First-principles data

Compound	Symmetry	Case	measured	Method	Remark	Result
LiTi2C	R3m	-	-	DFT-PBEsol	-	volume 14.9 Å³ per atom
Ba2RuH6	Fm-3m	-	-	WC	-	lowest optical phonon at the zone centre (negative if imaginary) 100.6 cm⁻¹
LaFClI	R3m	+1.5% equibiaxial strain in (0001), other strain components zero	-	HSE06+D3	-	calculated smallest direct gap 4.360 eV; energy relative to the unstrained cell 4.504 meV/atom; mean in-plane stress, positive in tension 1.737 GPa
Sc4GaB3O12	P-1	-	-	DFT-PBEsol	-	bulk modulus 78 GPa
NbTiWSi6	P2	-	-	DFT (r2SCAN)	-	density of states within about 0.2 eV of the Fermi level 0.321 states/eV per atom
AuSnAs	P3m1	-	-	PET-OMAD-S (machine-learned potential)	-	volume 21.4 Å³ per atom
PtAs	P-3m1	-	-	DFT (r2SCAN)	-	lattice constant a 3.837 Å; lattice constant c 6.085 Å; density 11.56 g/cm³; mean distance to the nearest neighbour 2.412 Å
CsRbNaAlH6	F-43m	-	-	PET-MAD-S 1.6 (machine-learned potential)	-	volume 15.1 Å³ per atom
chalcopyrite AgGaTe2	-	-	volume = 29.51 Å³/atom (diffraction)	PET-OMat-S (machine-learned potential)	-	volume 31.7 Å³ per atom
In4PAsSb2	P-4m2	-	-	SevenNet-l3i5 (machine-learned potential)	-	volume 32.2 Å³ per atom
Al2Se5	I4/m	uniaxial strain ∥ [100]: +2%, transverse dimensions constant	-	AM05	-	energy relative to the unstrained cell 1.311 meV/atom; uniaxial stress, positive in tension 0.925 GPa
NbAl	Fd-3m	in the unit cell of WAl	-	DFT (LDA)	without LO-TO splitting	highest zone-center phonon frequency 366 cm⁻¹
HfSSe	P63mc	-	-	optB88-vdW	-	volume 24.3 Å³ per atom
InSn	P63/mmc	-	InSn (phase not stated): band gap = 0 eV (a metal, no gap)	hybrid DFT (HSE06)	-	calculated band gap 0.00 eV
MgHg2S3	Cm	-	-	DFT-PBEsol	doubtful: it relaxed to a cell whose proportions differ from the given one's by over 8%	volume 24.3 Å³ per atom
Au3As	Pm-3m	-	-	DFT-PBEsol	-	formation energy 0.51 eV per atom